{"formula": "trigonal Nb₂MoSe₄Te₂", "sg": "P3m1, #156", "case": "-1% strain applied along the [11̄00] axis", "xc": "rev-vdW-DF2", "electronic density of states near the Fermi level (within about 0.2 eV) [states/eV per atom]": 0.816, "total energy per atom referenced to zero strain [meV/atom]": 0.915, "σ (uniaxial, tension positive) [GPa]": -1.102}
{"formula": "hexagonal MgIn₂SnO₆", "sg": "P6̄m2, #187", "xc": "PBEsol", "electronic density of states near the Fermi level (within about 0.2 eV) [states/eV per atom]": 0.273}
{"formula": "orthorhombic MoPd", "sg": "Pmma, #51", "xc": "optB88-vdW", "electronic density of states near the Fermi level (within about 0.2 eV) [states/eV per atom]": 0.843, "mean Fermi velocity ⟨vF⟩ [10⁵ m/s]": 3.581}
{"formula": "V4C2SnPb", "sg": "P-6m2", "xc": "LDA", "remark": "doubtful: the average over energy may be far from the value at the Fermi level itself, and can even change the other way", "electronic density of states near the Fermi level (within about 0.2 eV) [states/eV per atom]": 0.675}
{"formula": "orthorhombic MnPt₂Al", "sg": "Cmmm, #65", "case": "(010) biaxial strain, ε = +3%", "xc": "WC", "remark": "not the ground state", "electronic density of states near the Fermi level (within about 0.2 eV) [states/eV per atom]": 0.484, "mean Fermi velocity ⟨vF⟩ [10⁵ m/s]": 4.713, "spin polarization near the Fermi level [%]": -3.06, "maximum spin magnetic moment on a single atom [μB]": 3.773}
{"formula": "monoclinic Au₂CuAl₄", "sg": "C2/m, #12", "case": "at 1 GPa", "xc": "mBEEF", "electronic density of states near the Fermi level (within about 0.2 eV) [states/eV per atom]": 0.274}
{"formula": "HfMoW2Si4", "sg": "Pmmm", "xc": "r2SCAN", "electronic density of states near the Fermi level (within about 0.2 eV) [states/eV per atom]": 0.550}
{"formula": "Pt4AgZn3", "sg": "I4/mmm", "case": "on the lattice of Pt4CuZn3", "xc": "PBEsol", "electronic density of states near the Fermi level (within about 0.2 eV) [states/eV per atom]": 0.252}
{"formula": "orthorhombic Zn₂GaAl", "sg": "Pmma, #51", "xc": "LDA", "electronic density of states near the Fermi level (within about 0.2 eV) [states/eV per atom]": 0.299}
{"formula": "CoB", "sg": "I41/amd", "case": "+1% biaxial strain in the (001) plane", "xc": "PBEsol", "remark": "doubtful: the average over energy may be far from the value at the Fermi level itself, and can even change the other way", "electronic density of states near the Fermi level (within about 0.2 eV) [states/eV per atom]": 0.717}
{"formula": "cubic NbAgCu₄", "sg": "F4̄3m, #216", "xc": "r2SCAN+rVV10", "electronic density of states near the Fermi level (within about 0.2 eV) [states/eV per atom]": 0.456}
{"formula": "AgCuCl6", "sg": "R-3", "case": "at 3 GPa", "xc": "PBEsol", "electronic density of states near the Fermi level (within about 0.2 eV) [states/eV per atom]": 0.923}
{"formula": "orthorhombic Re₅Ga", "sg": "Cmmm, #65", "xc": "optB88-vdW", "electronic density of states near the Fermi level (within about 0.2 eV) [states/eV per atom]": 0.985}
{"formula": "orthorhombic In₄NP₂As", "sg": "Pmm2, #25", "xc": "LDA", "electronic density of states near the Fermi level (within about 0.2 eV) [states/eV per atom]": 0.034}
{"formula": "hexagonal PtNi₃Si₂", "sg": "P6̄m2, #187", "case": "at 3 GPa", "xc": "HSE06", "electronic density of states near the Fermi level (within about 0.2 eV) [states/eV per atom]": 0.332}
{"formula": "rhombohedral SrY₄S₅", "sg": "R3̄m, #166", "case": "fixed SrY₄Se₅ cell", "xc": "vdW-DF3-opt2", "remark": "doubtful: the k-mesh, or the interpolation on it, may be too coarse", "electronic density of states near the Fermi level (within about 0.2 eV) [states/eV per atom]": 0.381}
{"formula": "trigonal NiCo₄Pd", "sg": "P3m1, #156", "xc": "r2SCAN", "electronic density of states near the Fermi level (within about 0.2 eV) [states/eV per atom]": 0.687, "spin polarization near the Fermi level [%]": -61.81, "maximum spin magnetic moment on a single atom [μB]": 2.049}
{"formula": "ScAuHg", "sg": "P4/mmm", "xc": "PBEsol", "electronic density of states near the Fermi level (within about 0.2 eV) [states/eV per atom]": 0.479, "shear modulus (VRH average) [GPa]": 33.03, "Hill Young's modulus EH [GPa]": 89.95, "second-order elastic constant C11 [GPa]": 125.3, "second-order elastic constant C12 [GPa]": 104.6, "second-order elastic constant C13 [GPa]": 88.88}
{"formula": "orthorhombic MnCo₂Ni₅", "sg": "Cmmm, #65", "xc": "r2SCAN", "electronic density of states near the Fermi level (within about 0.2 eV) [states/eV per atom]": 0.832, "spin polarization near the Fermi level [%]": -63.91, "maximum spin magnetic moment on a single atom [μB]": 3.407}
{"formula": "rhombohedral CuFeO₂", "xc": "vdW-DF-C09", "electronic density of states near the Fermi level (within about 0.2 eV) [states/eV per atom]": 0.902, "mean Fermi velocity ⟨vF⟩ [10⁵ m/s]": 1.719, "spin polarization near the Fermi level [%]": -23.11, "maximum spin magnetic moment on a single atom [μB]": 3.705, "expt.": "ordered moment 4.4 μB (for Fe, by neutron diffraction)"}
{"formula": "tetragonal TaTiRu₂", "sg": "P4/mmm, #123", "xc": "LDA", "electronic density of states near the Fermi level (within about 0.2 eV) [states/eV per atom]": 0.993, "mean Fermi velocity ⟨vF⟩ [10⁵ m/s]": 3.289}
{"formula": "monoclinic Cu₃AsS₃Se", "sg": "Cm, #8", "xc": "MS-PBEl", "electronic density of states near the Fermi level (within about 0.2 eV) [states/eV per atom]": 0.108}
{"formula": "A15 V₃Au", "case": "+1% strain applied along the [110] axis", "xc": "PBEsol", "electronic density of states near the Fermi level (within about 0.2 eV) [states/eV per atom]": 1.754, "total energy per atom referenced to zero strain [meV/atom]": 0.664, "σ (uniaxial, tension positive) [GPa]": 1.627}
{"formula": "orthorhombic Hf₂Ti₂In", "sg": "Pmmm, #47", "case": "(001) biaxial strain, ε = -2%", "xc": "PBEsol", "electronic density of states near the Fermi level (within about 0.2 eV) [states/eV per atom]": 1.452, "half-trace of the in-plane stress tensor (compression negative) [GPa]": -1.513}